Q: What does RPBE give for BaAgBi (P6_3/mmc)?
A: The Hill-averaged shear modulus GH is 21.00 GPa, the VRH Young's modulus is 52.01 GPa, the elastic tensor component C11 is 77.32 GPa, the elastic tensor component C12 is 28.21 GPa, the elastic tensor component C13 is 15.37 GPa and the elastic tensor component C33 is 42.65 GPa.

Task: estimate the MACE-MPA-0 (machine-learned potential) result for LaYBr3Cl3 (P-6) (1 + 1 superlattice).
Answer: Hill-averaged shear modulus GH 14.36 GPa, VRH Young's modulus 36.34 GPa, elastic tensor component C11 33.03 GPa, elastic tensor component C12 11.91 GPa, elastic tensor component C13 30.97 GPa and elastic tensor component C33 70.32 GPa

Q: What does PET-OMat-S+D3(BJ) (machine-learned potential) give for Cs2V2I3Br3 (P-3m1) (2 + 2 superlattice) (remark: not the ground state)?
A: The Hill-averaged shear modulus GH is 6.25 GPa, the VRH Young's modulus is 16.54 GPa, the isotropic Poisson ratio (VRH) is 0.323, the isotropic aggregate VP is 2.265 km s⁻¹, the vt (polycrystal) is 1.159 km s⁻¹ and the elastic Debye temperature θD is 117.9 K.

Task: estimate the MACE-MPA-0 (machine-learned potential) result for PdPtNi2Zn4 (Pmmm) (1 + 1 superlattice).
Answer: Hill-averaged shear modulus GH 46.16 GPa and VRH Young's modulus 124.9 GPa

Task: estimate the PET-MAD-S 1.6 (machine-learned potential) result for ordered Zr0.5Ti0.5MoN2 (Pmm2) (1 + 1 superlattice).
Answer: Hill-averaged shear modulus GH 159.1 GPa and VRH Young's modulus 392.2 GPa

Task: estimate the GGA-PBE result for TiSnO4 (Cmmm) (1 + 1 superlattice).
Answer: Hill-averaged shear modulus GH 97.85 GPa, VRH Young's modulus 251.1 GPa, isotropic Poisson ratio (VRH) 0.283, isotropic aggregate VP 7.666 km s⁻¹, vt (polycrystal) 4.217 km s⁻¹ and elastic Debye temperature θD 618.2 K

Task: estimate the SevenNet-0 (machine-learned potential) result for ordered AgIn0.5Ga0.5Se2 (P222_1) (2 + 2 superlattice).
Answer: Hill-averaged shear modulus GH 11.47 GPa, VRH Young's modulus 31.67 GPa, isotropic Poisson ratio (VRH) 0.381, isotropic aggregate VP 3.316 km s⁻¹, vt (polycrystal) 1.455 km s⁻¹ and elastic Debye temperature θD 162.1 K

Q: What does MACE-MPA-0 (machine-learned potential) give for Y2Fe2CuNi6Pt (P-6m2) (1 + 1 superlattice)?
A: The Hill-averaged shear modulus GH is 65.25 GPa, the VRH Young's modulus is 171.4 GPa, the elastic tensor component C11 is 230.2 GPa, the elastic tensor component C12 is 109.0 GPa, the elastic tensor component C13 is 104.3 GPa and the elastic tensor component C33 is 288.3 GPa.

Q: What does SevenNet-l3i5 (machine-learned potential) give for Pt2NiPdGe4 (Pm) (1 + 1 superlattice)?
A: The Hill-averaged shear modulus GH is 28.27 GPa, the VRH Young's modulus is 79.06 GPa and the ω_max(Γ) of the simulation cell is 230.9 cm^-1.

Q: What does SevenNet-0 (machine-learned potential) give for Fe2CoPt3Rh2 (Pmm2)?
A: The Hill-averaged shear modulus GH is 67.52 GPa, the VRH Young's modulus is 182.4 GPa and the ω_max(Γ) of the simulation cell is 207.0 cm^-1.

Task: estimate the PET-MAD-S 1.6+D3(BJ) (machine-learned potential) result for ordered InP0.5Sb0.5 (P-4m2).
Answer: Hill-averaged shear modulus GH 24.12 GPa, VRH Young's modulus 63.05 GPa, elastic tensor component C11 92.22 GPa, elastic tensor component C12 26.95 GPa, elastic tensor component C13 43.66 GPa and elastic tensor component C33 76.81 GPa

Task: estimate the PET-OMat-S (machine-learned potential) result for LaYRh2As2 (Pmm2) (2 + 2 superlattice).
Answer: Hill-averaged shear modulus GH 21.79 GPa, VRH Young's modulus 61.22 GPa, isotropic Poisson ratio (VRH) 0.405, isotropic aggregate VP 4.242 km s⁻¹, vt (polycrystal) 1.696 km s⁻¹ and elastic Debye temperature θD 206.3 K

Q: What does MACE-MPA-0 (machine-learned potential) give for ordered Hf1.5Zr1.5CN (R32) (1 + 1 superlattice)?
A: The Hill-averaged shear modulus GH is 101.0 GPa, the VRH Young's modulus is 261.3 GPa, the elastic tensor component C11 is 350.5 GPa, the elastic tensor component C12 is 143.1 GPa, the elastic tensor component C13 is 132.3 GPa and the elastic tensor component C33 is 377.2 GPa.

Task: estimate the PBE+D3(BJ) result for GeSSe (P3m1).
Answer: Hill-averaged shear modulus GH 21.71 GPa, VRH Young's modulus 54.99 GPa, elastic tensor component C11 125.0 GPa, elastic tensor component C12 42.93 GPa, elastic tensor component C13 17.27 GPa and elastic tensor component C33 32.73 GPa

Task: estimate the EAM (force field) result for Pd2Fe2CoPtNi2 (Pmmm) (1 + 1 superlattice).
Answer: Hill-averaged shear modulus GH 52.71 GPa and VRH Young's modulus 143.3 GPa

Task: estimate the PBE+D3(BJ) result for ordered Sn0.5Ge0.5SSe (P3m1) (1 + 1 superlattice).
Answer: Hill-averaged shear modulus GH 20.12 GPa, VRH Young's modulus 50.94 GPa, elastic tensor component C11 113.3 GPa, elastic tensor component C12 37.69 GPa, elastic tensor component C13 17.54 GPa and elastic tensor component C33 30.02 GPa

Q: What does SevenNet-l3i5 (machine-learned potential) give for BaSrTiSnO6 (P4/mmm) (2 + 2 superlattice)?
A: The Hill-averaged shear modulus GH is 94.89 GPa, the VRH Young's modulus is 235.4 GPa, the elastic tensor component C11 is 276.7 GPa, the elastic tensor component C12 is 86.22 GPa, the elastic tensor component C13 is 88.94 GPa and the elastic tensor component C33 is 280.4 GPa.

Q: What does SevenNet-l3i5 (machine-learned potential) give for Cd4MgZnN4 (P4/mmm) (1 + 1 superlattice)?
A: The Hill-averaged shear modulus GH is 25.13 GPa and the VRH Young's modulus is 68.59 GPa.

Task: estimate the PET-OMat-S (machine-learned potential) result for HfCoNi (P-4m2) (2 + 2 superlattice).
Answer: Hill-averaged shear modulus GH 72.01 GPa, VRH Young's modulus 189.3 GPa, isotropic Poisson ratio (VRH) 0.314, isotropic aggregate VP 4.695 km s⁻¹, vt (polycrystal) 2.444 km s⁻¹ and elastic Debye temperature θD 341.1 K

Q: What does PET-MAD-S 1.6 (machine-learned potential) give for Hf3ZrSiCN2 (Pm) (1 + 1 superlattice)?
A: The Hill-averaged shear modulus GH is 113.9 GPa, the VRH Young's modulus is 286.2 GPa, the ω_max(Γ) of the simulation cell is 552.4 cm^-1, the isotropic Poisson ratio (VRH) is 0.256, the isotropic aggregate VP is 5.761 km s⁻¹ and the vt (polycrystal) is 3.299 km s⁻¹.

Task: estimate the PET-OMat-S (machine-learned potential) result for SrPdPt (P-4m2) (2 + 2 superlattice).
Answer: Hill-averaged shear modulus GH 38.73 GPa, VRH Young's modulus 102.3 GPa, isotropic Poisson ratio (VRH) 0.320, isotropic aggregate VP 3.742 km s⁻¹, vt (polycrystal) 1.923 km s⁻¹ and elastic Debye temperature θD 234.1 K

Task: estimate the MACE-MPA-0 (machine-learned potential) result for ordered Ba0.5Ca0.5Al2PbSi (P3m1) (1 + 1 superlattice).
Answer: Hill-averaged shear modulus GH 13.93 GPa, VRH Young's modulus 37.69 GPa, elastic tensor component C11 64.83 GPa, elastic tensor component C12 26.33 GPa, elastic tensor component C13 34.74 GPa and elastic tensor component C33 64.25 GPa

Q: What does MACE-MPA-0 (machine-learned potential) give for La2Pt4AlGeSi2 (P4mm) (1 + 1 superlattice)?
A: The Hill-averaged shear modulus GH is 33.42 GPa, the VRH Young's modulus is 91.23 GPa and the ω_max(Γ) of the simulation cell is 290.1 cm^-1.

Q: What does PET-OMat-S (machine-learned potential) give for SrGaSi (Pmma) (1 + 1 superlattice)?
A: The Hill-averaged shear modulus GH is 33.83 GPa, the VRH Young's modulus is 82.27 GPa, the isotropic Poisson ratio (VRH) is 0.216, the isotropic aggregate VP is 4.685 km s⁻¹, the vt (polycrystal) is 2.820 km s⁻¹ and the elastic Debye temperature θD is 321.3 K.

Q: What does SevenNet-0 (machine-learned potential) give for ordered Mg0.25Zn0.25Cd0.5O (P-4m2) (1 + 1 superlattice)?
A: The Hill-averaged shear modulus GH is 28.62 GPa, the VRH Young's modulus is 78.87 GPa, the elastic tensor component C11 is 159.5 GPa, the elastic tensor component C12 is 62.84 GPa, the elastic tensor component C13 is 98.66 GPa and the elastic tensor component C33 is 129.6 GPa.

Task: estimate the GFN1-xTB (tight binding) result for ordered CoNiSi1.5Ge0.5 (P1) (2 + 2 superlattice).
Answer: Hill-averaged shear modulus GH 51.27 GPa and VRH Young's modulus 135.2 GPa

Task: estimate the PET-OMat-S (machine-learned potential) result for ordered Ta0.5Nb0.5C (Pmma).
Answer: Hill-averaged shear modulus GH 133.3 GPa, VRH Young's modulus 346.1 GPa, ω_max(Γ) of the simulation cell 708.6 cm^-1, isotropic Poisson ratio (VRH) 0.298, isotropic aggregate VP 6.513 km s⁻¹ and vt (polycrystal) 3.491 km s⁻¹

Task: estimate the GGA-PBE result for wurtzite gallium arsenide (P6_3mc).
Answer: Hill-averaged shear modulus GH 39.90 GPa, VRH Young's modulus 98.12 GPa, elastic tensor component C11 119.8 GPa, elastic tensor component C12 37.86 GPa, elastic tensor component C13 22.78 GPa and elastic tensor component C33 137.9 GPa
Experimentally, GaAs (F-43m) has a shear modulus of 46.6 GPa and a Young's modulus of 117 GPa.

Q: What does rev-vdW-DF2 give for ordered PbSnTe0.5S0.5Se (P4/mmm) (1 + 1 superlattice)?
A: The Hill-averaged shear modulus GH is 26.48 GPa, the VRH Young's modulus is 66.68 GPa, the elastic tensor component C11 is 80.15 GPa, the elastic tensor component C12 is 49.23 GPa, the elastic tensor component C13 is 10.30 GPa and the elastic tensor component C33 is 115.3 GPa.

Q: What does SevenNet-0 (machine-learned potential) give for Ta2VN3 (P-6)?
A: The Hill-averaged shear modulus GH is 56.60 GPa, the VRH Young's modulus is 158.7 GPa, the elastic tensor component C11 is 297.5 GPa, the elastic tensor component C12 is 235.2 GPa, the elastic tensor component C13 is 229.6 GPa and the elastic tensor component C33 is 523.9 GPa.

Q: What does PET-OMat-S (machine-learned potential) give for Zn3Cd3S2Se2Te2 (Pc) (2 + 2 superlattice)?
A: The Hill-averaged shear modulus GH is 20.23 GPa and the VRH Young's modulus is 53.11 GPa.

Q: What does PET-OMAD-S (machine-learned potential) give for CdHgZn2S2Se2 (P3m1) (1 + 1 superlattice)?
A: The Hill-averaged shear modulus GH is 20.62 GPa, the VRH Young's modulus is 55.54 GPa, the elastic tensor component C11 is 86.71 GPa, the elastic tensor component C12 is 47.76 GPa, the elastic tensor component C13 is 41.54 GPa and the elastic tensor component C33 is 109.3 GPa.